DFT results

Calculations on trigonal Ru2MgO6 (space group P-31m) with r2SCAN yield a vibrational free energy (50 K) of 70 meV/atom, a vibrational free energy (100 K) of 69 meV/atom, a vibrational free energy (200 K) of 61 meV/atom, a vibrational free energy (298 K) of 47 meV/atom, a vibrational free energy (600 K) of -33 meV/atom and a vibrational free energy (1000 K) of -194 meV/atom. With r2SCAN, we obtain for monoclinic NaYPO4F (space group C2/m) a volume of 12.0 Å³ per atom. Calculations on holes in the valence band of triclinic AlCuCOCl4 (space group P-1) with HSE06 + spin-orbit coupling (remark: The holes are so heavy that they may hop rather than move in bands, which the calculation assumes) yield a Seebeck coefficient at 600 K (doping 1e+18 per cm³) of 803 μV/K, a Seebeck coefficient at 600 K (doping 1e+19 per cm³) of 605 μV/K, a Seebeck coefficient at 600 K (doping 1e+20 per cm³) of 406 μV/K and a Seebeck coefficient at 600 K (doping 1e+21 per cm³) of 206 μV/K. Calculations on orthorhombic PtGe2 (space group Pnnm) (temperature: 600 K) with r2SCAN yield a median speed (heat carriers along the worst direction) of 1.5 km/s and a median lifetime (heat carriers along the worst direction) of 5.1 ps. With r2SCAN and HSE06, we obtain for tetragonal CoNa5O2S (space group P4/mmm) a strongest infrared line of 757 cm-1, a strongest infrared line's intensity of 875 km/mol, a total infrared intensity of 2226 km/mol and a highest polar longitudinal frequency of 816 cm-1. Calculations on triclinic C4H9NaO7 (space group P-1) with r2SCAN+rVV10 and r2SCAN yield a strongest infrared line of 3438 cm-1, a strongest infrared line's intensity of 2079 km/mol, a total infrared intensity of 14685 km/mol and a highest polar longitudinal frequency of 3663 cm-1. With PBEsol + spin-orbit coupling, we obtain for tetragonal BiIn (space group P4/nmm) a phonon energy below which half of the resistivity at 77 K lies of 5.1 meV. Calculations on dolomite CaMg(CO3)2 (space group R-3) with r2SCAN yield an electronic permittivity of 2.66, an ionic permittivity of 4.82, a refractive index of 1.63, a birefringence of 0.172, a reflectance below the gap of 0.057 and an electronic polarisability of 9.04 Å³ per formula unit. Experimentally, CaMg(CO3)2 (R-3) has a refractive index of 1.62 (dolomite, at 589 nm, mean of principal indices) and a size of the birefringence of 0.185 (dolomite, at 589 nm). Calculations on cubic Rb3SbS3 (space group P213) (temperature: 300 K) with r2SCAN+rVV10 yield a frequency below which heat is carried in 100 nm grains (50%) of 24 cm-1 and a frequency below which heat is carried in 100 nm grains (90%) of 52 cm-1. With r2SCAN, we obtain for AFI-type SiO2 (remark: has imaginary modes; without LO-TO splitting) a highest zone-center phonon frequency of 1263 cm⁻¹. Experiment gives SiO2 (P42/mnm) a highest zone-centre phonon of 966.2 cm⁻¹ (Raman). With r2SCAN + spin-orbit coupling, we obtain for electrons in YBiSn2O7 (space group Imma) a highest power factor over relaxation time (300 K) of 4.2 ×10¹⁰ W/(m K² s), a highest power factor over relaxation time (600 K) of 11 ×10¹⁰ W/(m K² s) and a highest power factor over relaxation time (900 K) of 16 ×10¹⁰ W/(m K² s). Calculations on orthorhombic Y2CaF8 (space group Fmm2) with r2SCAN yield an electronic permittivity of 2.23, an ionic permittivity of 6.03, a refractive index of 1.49, a birefringence of 0.030, a reflectance below the gap of 0.039 and an electronic polarisability of 11.1 Å³ per formula unit. Calculations on triclinic Fe3F8·2H2O (space group P-1) with r2SCAN+U yield a nearest neighbours (O–H) of 0.97 Å, a nearest neighbours (H–F) of 1.82 Å and a nearest neighbours (Fe–F) of 1.93 Å. Calculations on monoclinic MnCoY2O6 (space group P21/c) with r2SCAN+U yield a highest phonon frequency of 660 cm-1, a highest longitudinal phonon frequency at gamma of 642 cm-1, a mean phonon frequency of 350 cm-1, a Debye temperature of the mean phonon frequency of 671 K, a widest phonon gap of 0 cm-1 and a zero point energy of 65.0 meV/atom. With r2SCAN + spin-orbit coupling, we obtain for holes in the valence band of orthorhombic CuLuSrS3 (space group Cmcm) a Seebeck coefficient at 600 K (doping 1e+18 per cm³) of 659 μV/K, a Seebeck coefficient at 600 K (doping 1e+19 per cm³) of 462 μV/K, a Seebeck coefficient at 600 K (doping 1e+20 per cm³) of 273 μV/K and a Seebeck coefficient at 600 K (doping 1e+21 per cm³) of 117 μV/K. Calculations on β-AuSe with r2SCAN + spin-orbit coupling (remark: The undoped crystal's own electrons and holes change the coefficient by 10 μV/K or more up to 10²⁰ per cm³ at 300 K, up to 10²⁰ at 600 K and up to 10²⁰ at 900 K, and the second set's often at heavier doping and lower temperature too. Those values, of which some even have their sign reversed, hang on the overlap, and on giving electrons and holes the same relaxation time. r2SCAN can close a real gap. HSE06 gives these bands a gap of 0.15 eV) yield a undoped Seebeck coefficient (300 K) of -25 μV/K, a undoped Seebeck coefficient (600 K) of -32 μV/K and a undoped Seebeck coefficient (900 K) of -33 μV/K. Calculations on monoclinic Ca2V2O9 (space group C2/c) with r2SCAN and HSE06 yield a strongest infrared line of 757 cm-1, a strongest infrared line's intensity of 3100 km/mol, a total infrared intensity of 9125 km/mol and a highest polar longitudinal frequency of 1603 cm-1. Calculations on holes in the valence band of monoclinic Mg5CaSe6 (space group C2/m) with r2SCAN + spin-orbit coupling yield a Seebeck coefficient at 300 K (doping 1e+18 per cm³) of 539 μV/K, a Seebeck coefficient at 300 K (doping 1e+19 per cm³) of 343 μV/K, a Seebeck coefficient at 300 K (doping 1e+20 per cm³) of 163 μV/K and a Seebeck coefficient at 300 K (doping 1e+21 per cm³) of 51 μV/K. With r2SCAN, we obtain for hexagonal Ag2Pd3Ba (space group P6/mmm) a plasma energy of 3.7 eV, a root mean square Fermi speed of 0.58 ×10⁶ m/s, a states of both spins at Fermi level of 0.32 per eV per atom, an electron phonon coupling lambda of 0.21, a transport electron phonon coupling of 0.19 and a phonon energy below which half of the transport coupling lies of 7.8 meV. With r2SCAN, we obtain for hexagonal Sr5As3O12Cl (space group P63/m) a rms displacement at 298 K (Cl, c) of 0.151 Å and a rms displacement at 298 K (Cl, perpendicular to c) of 0.120 Å. Calculations on orthorhombic La3SiN4F (space group Pnma) with r2SCAN yield an energy above hull of 0.0 meV/atom, a cohesive energy of 6.11 eV/atom and a density of 6.51 g/cm³. Calculations on rhombohedral IrNd2K2O7 (space group R-3c) with r2SCAN yield a nearest neighbours (Ir–O) of 1.93 Å, a nearest neighbours (Nd–O) of 2.25 Å and a nearest neighbours (K–O) of 2.67 Å. With r2SCAN, we obtain for orthorhombic ZrZnMgO4 (space group Imma) (remark: without LO-TO splitting) a highest zone-center phonon frequency of 672 cm⁻¹. With r2SCAN + spin-orbit coupling, we obtain for holes in the valence band of orthorhombic Sn2Ti3O10 (space group Cmm2) a Seebeck coefficient at 900 K (doping 1e+18 per cm³) of 708 μV/K, a Seebeck coefficient at 900 K (doping 1e+19 per cm³) of 510 μV/K, a Seebeck coefficient at 900 K (doping 1e+20 per cm³) of 314 μV/K and a Seebeck coefficient at 900 K (doping 1e+21 per cm³) of 135 μV/K. With HSE06 + spin-orbit coupling, we obtain for electrons in the conduction band of hexagonal MgCaGe (space group P-62m) a Seebeck coefficient at 300 K (doping 1e+18 per cm³) of -230 μV/K, a Seebeck coefficient at 300 K (doping 1e+19 per cm³) of -103 μV/K and a Seebeck coefficient at 300 K (doping 1e+20 per cm³) of -62 μV/K. Calculations on holes in the valence band of microcline (AlKSi3O8) with HSE06 + spin-orbit coupling (remark: The holes are so heavy that they may hop rather than move in bands, which the calculation assumes) yield a Seebeck coefficient at 900 K (doping 1e+18 per cm³) of 793 μV/K, a Seebeck coefficient at 900 K (doping 1e+19 per cm³) of 594 μV/K, a Seebeck coefficient at 900 K (doping 1e+20 per cm³) of 396 μV/K and a Seebeck coefficient at 900 K (doping 1e+21 per cm³) of 195 μV/K. Calculations on VO2 (space group P-1) (at 300 K) with r2SCAN+U yield a frequency below which heat is carried (50%) of 77 cm-1 and a frequency below which heat is carried (90%) of 304 cm-1. With r2SCAN + spin-orbit coupling, we obtain for electrons in the conduction band of triclinic Sr(ClO4)2·4H2O (space group P-1) a Seebeck coefficient at 900 K (doping 1e+18 per cm³) of -565 μV/K, a Seebeck coefficient at 900 K (doping 1e+19 per cm³) of -368 μV/K and a Seebeck coefficient at 900 K (doping 1e+20 per cm³) of -182 μV/K. Calculations on ZnGa2TeSe3 (space group P1) with r2SCAN+rVV10 and r2SCAN (remark: signs depend on the cell's orientation) yield a piezoelectric strain coefficient (d11) of 0.9 pC/N, a piezoelectric strain coefficient (d12) of -0.2 pC/N, a piezoelectric strain coefficient (d13) of -0.4 pC/N, a piezoelectric strain coefficient (d14) of -1.6 pC/N, a piezoelectric strain coefficient (d15) of -1.5 pC/N and a piezoelectric strain coefficient (d16) of 0.4 pC/N. With r2SCAN+rVV10, we obtain for monoclinic In2Sr3As4 (space group C2/c) an isochoric specific heat at 298 K of 0.274 J/(g K). With HSE06 + spin-orbit coupling, we obtain for electrons in the conduction band of orthorhombic Ir2NbScSb2 (space group Pmn21) a Seebeck coefficient at 600 K (doping 1e+18 per cm³) of -577 μV/K, a Seebeck coefficient at 600 K (doping 1e+19 per cm³) of -382 μV/K, a Seebeck coefficient at 600 K (doping 1e+20 per cm³) of -202 μV/K and a Seebeck coefficient at 600 K (doping 1e+21 per cm³) of -60 μV/K. With r2SCAN + spin-orbit coupling, we obtain for electrons in MgTiRhAl (space group F-43m) (remark: The undoped crystal's own electrons and holes change the coefficient by 10 μV/K or more up to 10¹⁸ per cm³ at 600 K and up to 10¹⁹ at 900 K, and the second set's often at heavier doping and lower temperature too. Those values, of which some even have their sign reversed, hang on the gap, and on giving electrons and holes the same relaxation time. HSE06 gives these bands a gap of 1.11 eV) a Seebeck coefficient at 900 K (doping 1e+18 per cm³) of 22 μV/K, a Seebeck coefficient at 900 K (doping 1e+19 per cm³) of -312 μV/K, a Seebeck coefficient at 900 K (doping 1e+20 per cm³) of -393 μV/K and a Seebeck coefficient at 900 K (doping 1e+21 per cm³) of -211 μV/K.